ordered Zr0.5Hf0.5N in P-6m2, No. 187 was studied in MACE-MPA-0 (machine-learned potential), where its E_f equals -1.75 eV per atom.
ordered In0.5Ga0.5N in R3m, No. 160 was studied in DFT (PBE) (remark: doubtful: it includes the strain energy of another functional's geometry), where its E_f equals -0.06 eV per atom.
Within vdW-DF-cx, ordered ZnTe0.75Se0.25 in P-43m, No. 215 is found to have an E_f of -0.37 eV per atom.
HfMoTi2N4 in P4mm, No. 99 was studied in DFT (PBEsol), where its E_f equals -1.48 eV per atom.
TiAgGa2 in P3m1, No. 156 was studied in DFT (PBEsol), where its E_f equals -0.05 eV per atom.
HfMo3N4 in P-6m2, No. 187 was studied in DFT (r2SCAN), where its E_f equals -0.60 eV per atom.
TiMoSi in I41md, No. 109 was studied in DFT-LDA, where its E_f equals 0.14 eV per atom.
L12 LaPd3 in Pm-3m was studied in DFT-LDA, where its E_f equals -0.78 eV per atom.
Within DFT (PBE), Sr5Pb3 in I4/mmm is found to have an E_f of -0.33 eV per atom.
HfNbC2 in P4/mmm, No. 123 was studied in PET-OMat-S (machine-learned potential), where its E_f equals -0.78 eV per atom.
tetragonal silver indium sulfide was studied in DFT (r2SCAN), where its E_f equals -0.59 eV per atom.
Within r2SCAN+SOC, ordered W0.5Mo0.5Ge0.5Si0.5 in Pmm2, No. 25 is found to have an E_f of 0.00 eV per atom.
TiMoC in I41md, No. 109 was studied in DFT (PBE), where its E_f equals -0.43 eV per atom.
Within rev-vdW-DF2, inverse perovskite Sc3AlC is found to have an E_f of -0.65 eV per atom.
Within DFT (r2SCAN), ZrTa2C3 in P-3m1 is found to have an E_f of -0.88 eV per atom.
Within DFT (PBE), 4H-zinc sulfide (P63mc starting geometry) is found to have an E_f of -0.82 eV per atom. Measurements on ZnS (zincblende, F-43m) find a formation enthalpy of -205 kJ/mol, or -1.06 eV/atom (298 K).
ordered CuI0.75Br0.25 in P-43m, No. 215 was studied in DFT (PBEsol), where its E_f equals -0.29 eV per atom.
Within DFT-LDA, layered perovskite K2MgF4 (remark: doubtful: it includes the strain energy of another functional's geometry) is found to have an E_f of -3.34 eV per atom.
ordered BaTe0.75S0.25 in Pm-3m, No. 221 was studied in DFT (PBEsol), where its E_f equals -1.82 eV per atom.
Within PET-MAD-S 1.6 (machine-learned potential), NbRuPtAl in P4mm, No. 99 is found to have an E_f of -0.70 eV per atom.
magnesium metagermanate in R-3c, No. 167 was studied in MACE-MPA-0+D3(BJ) (machine-learned potential), where its E_f equals -2.21 eV per atom. Measurements on MgGeO3 (phase not stated) find a formation enthalpy of -1208.3 kJ/mol (298 K).
Within DFT (PBEsol), 2H-AgGaO2 in P63/mmc is found to have an E_f of -1.30 eV per atom.
B2 ScAg was studied in DFT (PBE), where its E_f equals -0.28 eV per atom. Measurements on it find a formation enthalpy of -52.5 kJ/mol.
K4BrF3 in Pm-3m was studied in DFT-LDA, where its E_f equals -2.51 eV per atom.